Calculated properties

Crystal & Symmetry & System & Method & Average volume per atom [Å³/atom] & experiment \\
\hline
TlTaF6 & Fm-3m & - & HSE & 27.2 & - \\
La2Lu4O9 & C2/m & - & r²SCAN & 14.2 & - \\
SrLa2BeO5 & I4/mcm & - & r²SCAN & 13.4 & - \\
lithium perchlorate & P-43m & - & r²SCAN & 11.2 & LiClO4 (Pnma): volume = 12.05 Å³/atom (diffraction) \\
Tl2NiPdCl6 & Fm-3m & - & r²SCAN+rVV10 & 22.8 & - \\
TaVC2 & P6_3/mmc & - & r²SCAN & 10.1 & - \\
Na2LiNiH6 & Fm-3m & - & r²SCAN & 8.8 & - \\
La3Os2O10 & C2/m & - & r²SCAN & 13.2 & volume = 13.17 Å³/atom (diffraction) \\
rutile hafnium dioxide & - & - & r²SCAN+rVV10 & 12.5 & HfO2 (P21/c): volume = 11.53 Å³/atom (diffraction) \\
Na3Mo4O13 & Fmm2 & - & r²SCAN & 12.2 & - \\
PdTeI & P4_2/mmc & - & rev-vdW-DF2 & 32.1 & - \\
Pb4HgS5 & Amm2 & - & r²SCAN+rVV10 & 26.3 & - \\
NaPdTiCl7 & P-1 & spin polarization neglected & r²SCAN+U & 30.1 & - \\
Si2ON2 & Cmc21 & - & r²SCAN & 11.9 & volume = 11.70 Å³/atom (diffraction) \\
potassium hexaiodorhenate(IV) & P4/mnc & - & r²SCAN+rVV10 & 38.2 & K2ReI6 (Pc): volume = 38.75 Å³/atom (295 K, diffraction) \\
Ca3EuO4 & P4/mmm & - & r²SCAN & 14.4 & - \\